Simulation summary

Formula, Space group, System, Functional, Result, measured
MgSn2CdO4, "Pmm2, No. 25", at p = 6 GPa, r2SCAN+D3(BJ), density of states within about 0.2 eV of the Fermi energy 0.100 states/eV per atom, -
L12 Ni3Fe, Pm-3m, -, BLYP, density of states within about 0.2 eV of the Fermi energy 0.768 states/eV per atom; average vF 2.881 10⁵ m/s; electron spin polarization in an energy window around EF -62.40 %; largest local magnetic moment (spin contribution) 2.963 Bohr magnetons, "ordered moment 2.97 μB (for Fe, neutron diffraction)"